Crystal  Symmetry  Theory  Result  measured
Pa2MgIr2  P4/mbm  r2SCAN  formation energy per atom -0.77 eV/atom  -
rock-salt quicklime  No. 225  r2SCAN0  mean atomic volume 13.7 Å3/atom  volume 13.92 Å³/atom (300 K, diffraction)
Fe5Co  Cmmm  r2SCAN  magnetic moment per atom 2.51 μ_B/atom  -
orthorhombic MgHg2Se3  No. 44  r2SCAN  calculated density 6.46 g cm⁻³; decomposition energy ΔE_d (compound minus competing phases) 17 meV/atom; E_coh per atom 2.35 eV/atom  -